## ordered CdSe0.25Te0.75 (#123)
HISS results
density of electronic states g(E) within roughly 0.2 eV on either side of the Fermi level: 0.185 states/eV per atom

## MgGeSe3 (#148)
DFT-PBEsol results
heat of formation: -0.52 eV/atom

## ordered LiBa0.5Ca0.5As (#164)
optB88-vdW results
remark: without LO-TO splitting
ω_max(Γ): 411 cm^-1

## Ag2ZnPbTe4 (#82)
DFT (LDA) results
density of electronic states g(E) within roughly 0.2 eV on either side of the Fermi level: 0.209 states/eV per atom

## TiCoSb (#129)
DFT-PBEsol results
bulk modulus: 145 GPa

## Ca2Ti2SnO8 (#12)
DFT-r2SCAN results
directionally averaged hole effective mass (harmonic mean): 2.515 m0

## ordered InP0.4As0.6 (#44)
PET-OMat-S+D3(BJ) (machine-learned potential) results
remark: without LO-TO splitting
ω_max(Γ): 318 cm^-1

## Hf4Ge3C (#221)
DFT-PBEsol results
density of electronic states g(E) within roughly 0.4 eV on either side of the Fermi level: 0.234 states/eV per atom
Voigt–Reuss–Hill shear modulus: 71.67 GPa
Hill Young's modulus EH: 184.4 GPa
maximum phonon frequency at Γ (simulation cell): 272.4 cm^-1
ν (Hill average): 0.287
polycrystalline longitudinal sound velocity: 4.641 km/s

## Rh3Zn (Pm-3m)
HSEsol+SOC results
density of electronic states g(E) within roughly 0.2 eV on either side of the Fermi level: 0.646 states/eV per atom
average Fermi velocity: 5.191 10⁵ m/s

## SiO2 (#182)
TPSSh results
calculated lowest direct band-gap energy E_dir: 6.895 eV
experiment: SiO2 (P42/mnm): optical gap 8.75 eV (single crystal, 290 K, optical absorption threshold)

## TlSbTe2 (R3m)
DFT (LDA) results
wavenumber of the lowest-lying optical phonon at the Brillouin zone centre (negative if imaginary): 49.36 cm^-1

## CaSWO6 (#143)
DFT-r2SCAN results
bulk modulus: 59 GPa